Computed values

- Mn8N in Fm-3m: r2SCAN (remark: doubtful) net magnetic moment μ 1.18 μB per atom
- ordered In0.875Ga0.125P0.25As0.75 in Pmm2: PBEsol formation energy per atom -0.20 eV atom⁻¹
- PtCo3Al4 in P4/mmm, +0.75% uniaxial strain along [110]: r2SCAN electronic density of states near the Fermi level (within about 0.2 eV) 0.304 states/eV per atom, E_strained − E_unstrained 0.586 meV atom⁻¹, applied uniaxial stress (σ > 0 for tension) 2.087 GPa
- Au6In2Sn in C2/m: BEEF-vdW formation energy per atom -0.10 eV atom⁻¹
- MnRu5Al4 in P4/mmm: MACE-MPA-0 (machine-learned potential) isotropic shear modulus μ (Hill approximation) 128.4 GPa, Hill-averaged Young's modulus 320.2 GPa, second-order elastic constant C11 374.6 GPa, second-order elastic constant C12 121.6 GPa, second-order elastic constant C13 129.5 GPa, second-order elastic constant C33 389.5 GPa
- SrTaBiO6 in P312: BLYP (remark: doubtful) orientationally averaged effective hole mass (harmonic average) 5.942 m0
- Pb3GeSe4 in Pm, Pm-type ordering: HISS calculated bandgap 0.72 eV
- Y3Cd4Al2 in C2/m: PBEsol (remark: without LO-TO splitting) highest optical phonon frequency at Γ 272 1/cm
- ordered NaBr0.5I0.5 in Imma: MS0 cell volume per atom 29.7 Å³ per atom
- 1T-TaS2: SCAN+rVV10 cell volume per atom 19.2 Å³ per atom; vs lab value: TaS2 (Fmm2): volume 35.06 Å³/atom (diffraction)
- Ba3SiAlSn2 in Imm2, in the unit cell of Ba3GaAlSn2: r2SCAN elastic-constant Debye temperature TD 213.7 K
- SnS2, sheet, +2.4% biaxial strain in its plane: HSE06@PBE calculated bandgap 2.47 eV
- ordered IrSbSe0.25S0.75 in R3: SevenNet-0 (machine-learned potential) cell volume per atom 19.3 Å³ per atom
- Cu2MoCl6 in R-3: rev-vdW-DF2 calculated bandgap 0.00 eV
- BaGe6 in Cmcm: PET-OMat-S (machine-learned potential) cell volume per atom 25.1 Å³ per atom; vs lab value: volume 22.73 Å³/atom (293 K, diffraction)
- Ru6PtPd in Fm-3m: PET-OMat-S (machine-learned potential) polycrystalline longitudinal sound velocity 6.098 km s⁻¹, S-wave velocity of the polycrystalline material 3.536 km s⁻¹, elastic-constant Debye temperature TD 483.3 K
- SrMnBi2 in I-4m2, under 1.5 GPa: HISS net magnetic moment μ 0.00 μB per atom
- Ni3Sb2 in Ibam, -1% biaxial strain in the (001) plane: HISS electronic density of states near the Fermi level (within about 0.2 eV) 0.306 states/eV per atom, E_strained − E_unstrained 1.807 meV atom⁻¹, avg. in-plane stress (+ = tension) -2.120 GPa
- Zn3S2Se in P-4m2: r2SCAN formation energy per atom -0.93 eV atom⁻¹
- MgPbSSe in P-6m2: SCAN calculated bandgap 0.98 eV
- La2AgAuGa4 in Amm2: PET-OMat-S (machine-learned potential) formation energy per atom -0.60 eV atom⁻¹
- alpha-BaCu2Se2, biaxial ε∥ = +1.2%, (001) plane: PBEsol CBM effective mass 0.13 m0
- Tl2MnSnTe4 in I-42m: PBEsol elastic-constant Debye temperature TD 145.7 K
- NbSnTe4, 2D form: PET-OMat-S (machine-learned potential) formation energy per atom -0.17 eV atom⁻¹